First-principles data

- tetragonal OsYGe3 (I4mm): PET-MAD-S 1.6 (machine-learned potential) V/N 19.1 Å³/atom
- orthorhombic Ga2Y (Cmcm): r2SCAN meta-GGA V/N 21.4 Å³/atom [measured: Ga2Y (P6/mmm): volume = 21.05 Å³/atom (diffraction)]
- orthorhombic CuK2I (Cmcm): SG4 V/N 39.2 Å³/atom
- monoclinic BiCd2Ag3O6 (C2/m), (010)-plane biaxial strain: -2%: MACE-MPA-0 (machine-learned potential) V/N 16.3 Å³/atom
- monoclinic Hf5Te (C2/m): r2SCAN+D3(BJ)-ATM V/N 21.9 Å³/atom
- tetragonal Ga2In5P7 (I-4m2): DFT (PBEsol) V/N 23.8 Å³/atom
- tetragonal SrBrI (P4/nmm): AM05 V/N 34.8 Å³/atom
- tetragonal Zn2Ba2AsSbF2 (P4mm), -0.5% strain applied along the [100] axis: GAM V/N 24.3 Å³/atom
- orthorhombic PbCs2O3 (Cmc2_1): PET-OMat-S (machine-learned potential) V/N 23.7 Å³/atom
- AgAl3 (Pmmm): DFT (PBEsol) V/N 16.3 Å³/atom
- trigonal Nb2Ta2CN (P3m1), (0001)-plane biaxial strain: -1%: r2SCAN+SOC V/N 13.5 Å³/atom
- tetragonal AuTi3 (P4/mmm), (001)-plane biaxial strain: +2%: BEEF-vdW V/N 17.3 Å³/atom [measured: unstrained AuTi3 (Pm-3m): volume = 17.83 Å³/atom (diffraction)]
- orthorhombic LiRb2CsF4 (Imm2): r2SCAN+D3(BJ) V/N 19.8 Å³/atom
- tetragonal Sn2CdCuSb4 (I-4): HSE06 hybrid DFT V/N 32.2 Å³/atom
- Pd5SiP (P4/mmm): BLYP V/N 15.9 Å³/atom
- orthorhombic GaTi3C (Cmcm), -2.4% strain applied along the [001] axis: HSE06 hybrid DFT V/N 13.7 Å³/atom
- monoclinic AlTa (P2_1/m): r2SCAN meta-GGA V/N 16.6 Å³/atom
- rhombohedral Cu4Ru (R-3m): MACE-MPA-0 (machine-learned potential) V/N 12.5 Å³/atom
- half-Heusler PtTiGe, (001)-plane biaxial strain: -0.8%: mBEEF V/N 17.1 Å³/atom
- rhombohedral GaInSSe2 (R3m): PBEsol+D3 V/N 24.1 Å³/atom
- orthorhombic BiAg3 (Pmmn): r2SCAN-L V/N 21.1 Å³/atom
- B2PSb (R3m), +4.5% biaxial strain in the (11-20) plane: PBEsol+D3 V/N 15.9 Å³/atom
- rhombohedral GeSnC3 (R-3m): SCAN+rVV10 V/N 12.5 Å³/atom
- orthorhombic PtPd2Cs2Se4 (Fmmm): DFT (PBEsol) V/N 28.4 Å³/atom
- trigonal Si2Te3 (disilicon tritelluride) (P-31m): DFT-LDA V/N 26.5 Å³/atom
- triclinic Bi2Sb4As3Se3 (P-1): r2SCAN meta-GGA V/N 26.3 Å³/atom
- tetragonal Ga2ZnAuLa (I-4m2): OFR2 V/N 19.6 Å³/atom
- tetragonal WSc (P4/nmm): PET-OMat-S (machine-learned potential) V/N 19.9 Å³/atom
- tetragonal In2Co2LaB (P4/mmm): PET-OMat-S (machine-learned potential) V/N 17.6 Å³/atom
- trigonal WSn2S5Se (P3m1): rVV10 V/N 22.5 Å³/atom
- hexagonal NiYAs (P6_3/mmc): HSE06 hybrid DFT V/N 17.9 Å³/atom
- Ba2AgCuSb2 (P-6m2): DFT (PBEsol) V/N 29.3 Å³/atom